Calculated properties

formula & symmetry & case & experimental value & method & remark & result \\
\hline
AgAu₆In & No. 187 & - & - & PET-MAD-S 1.6 (machine-learned potential) & - & Hill shear modulus 22.13 GPa; Hill-averaged Young's modulus 62.05 GPa; C11 139.8 GPa; C12 95.75 GPa; C13 86.27 GPa; C33 135.5 GPa \\
Ir₃SiGe & No. 10 & 1:1 superlattice & - & PET-OMat-S (machine-learned potential) & - & volume per atom 15.1 Å3/atom \\
NiAgIn₄ & No. 125 & 1:1 superlattice & - & PBEsol+DMFT & - & largest paramagnetic-state d-shell local moment at long times 0.041 μB; max. instantaneous d moment 0.943 μB; mass enhancement m*/m 1.092 \\
In₂SeS & No. 129 & 4:4 superlattice & - & DFT-r2SCAN & - & heat of formation -0.54 eV/atom \\
MgHfZr & No. 10 & 1:1 superlattice & - & WC & - & density of states within about 0.4 eV of the Fermi energy 0.770 states/eV per atom \\
Cr₂CN & No. 187 & 1:1 superlattice & - & RPA@r²SCAN & - & heat of formation -0.29 eV/atom \\
KHSO₃ & No. 2 & - & - & DFT-PBEsol & - & volume per atom 13.5 Å3/atom \\
CaGeN & P4/nmm & - & - & MACE-MPA-0 (machine-learned potential) & - & Hill shear modulus 42.10 GPa; Hill-averaged Young's modulus 107.4 GPa; C11 137.8 GPa; C12 49.76 GPa; C13 30.78 GPa; C33 229.8 GPa \\
NbRuO₄ & No. 65 & 1:1 superlattice & - & DFT-PBEsol & - & density of states within about 0.4 eV of the Fermi energy 0.698 states/eV per atom \\
CaCoRuSiGe & No. 99 & 1:1 superlattice & - & SCAN & doubtful: it includes the strain energy of another functional's geometry & heat of formation -0.56 eV/atom \\
Ta₃FeNi & No. 67 & 2:2 superlattice & - & DFT-r2SCAN & - & magnetic moment 0.34 μB per atom \\
W₄Co & No. 87 & - & - & DFT-PBEsol & - & calculated VBM–CBM gap 0.00 eV \\
Sc₂AuTl & No. 123 & - & - & TM & - & calculated VBM–CBM gap 0.00 eV \\
TaFe₂Ni₂Zn & No. 115 & 2:2 superlattice & - & DFT-HSE06 & - & magnetic moment 0.99 μB per atom \\
Cu2GeS3 & Imm2 & - & Cu2GeS3 (Cc): formation enthalpy = -213.7 kJ/mol (298 K, EMF with Cu4RbCl3I2 solid electrolyte) & vdW-DF & doubtful: it includes the strain energy of another functional's geometry & heat of formation -0.40 eV/atom \\
LaYOs4 & F-43m & 1 + 1 superlattice & - & HISS & - & volume per atom 18.3 Å3/atom \\
zinc-blende ScN & No. 216 & - & ScN (Fm-3m): Debye temperature = 721 K & DFT-r2SCAN & - & polycrystalline longitudinal sound velocity 7.934 km s⁻¹; S-wave velocity of the polycrystalline material 3.755 km s⁻¹; elastic-constant Debye temperature TD 515.0 K \\
KNbO3 & P4mm & - & - & DFT-r2SCAN & - & median energy of optical transitions 5.931 eV \\
Zn2C & Fm-3m & - & - & PBEsol+D3 & - & volume per atom 11.1 Å3/atom \\
HfTaSi & No. 46 & - & - & TM & - & density of states within about 0.4 eV of the Fermi energy 0.514 states/eV per atom \\
CsRbBr₂Cl₄ & No. 166 & 1:1 superlattice & - & PBEsol+D3 & - & electron effective mass 0.91 m₀ \\
Co2Ni2In2BiSb & Pm & 1 + 1 superlattice & - & LAK & - & density of states within about 0.4 eV of the Fermi energy 0.640 states/eV per atom \\
Cs₂AuCuSe₂ & No. 12 & - & - & DFT-PBEsol & doubtful & reciprocal of the direction-averaged inverse hole effective mass 0.379 m₀ \\
rutile WO₂ & No. 136 & - & - & DFT-PBEsol & - & density of states within about 0.4 eV of the Fermi energy 0.302 states/eV per atom; Hill shear modulus 155.8 GPa; Hill-averaged Young's modulus 400.9 GPa; C11 454.5 GPa; C12 346.7 GPa; C13 172.9 GPa \\
A15 Nb3Pt & Pm-3n & - & - & DFT-PBEsol & - & density of states within about 0.4 eV of the Fermi energy 1.083 states/eV per atom \\
Pt₂CoNi₂Al₃ & No. 160 & - & - & MS0 & - & density of states within about 0.4 eV of the Fermi energy 0.826 states/eV per atom; spin polarisation in the vicinity of the Fermi level -36.19 %; largest local spin magnetic moment μ_spin 1.852 μB \\
ScTiGe & P4/nmm & - & - & DFT (LDA) & - & calculated VBM–CBM gap 0.00 eV \\
Co₂Cu₃Pd₃ & No. 47 & 1:1 superlattice & - & HISS & - & magnetic moment 0.61 μB per atom \\
HfTiFe8Zn2 & P-4m2 & 1 + 1 superlattice & - & DFT-PBEsol & doubtful & volume per atom 12.2 Å3/atom \\
MoNi & No. 51 & - & - & SevenNet-0 (machine-learned potential) & - & heat of formation -0.07 eV/atom \\
MgPd₃ & No. 59 & - & - & DFT-r2SCAN & - & volume per atom 15.3 Å3/atom \\
MgAsP & No. 24 & 1:1 superlattice & - & SG4 & - & reciprocal of the direction-averaged inverse hole effective mass 0.271 m₀; Hill shear modulus 16.59 GPa; Hill-averaged Young's modulus 43.84 GPa; max. Γ phonon freq. (computed cell) 383.4 cm^-1; isotropic Poisson ratio (VRH) 0.321; polycrystalline longitudinal sound velocity 4.379 km s⁻¹ \\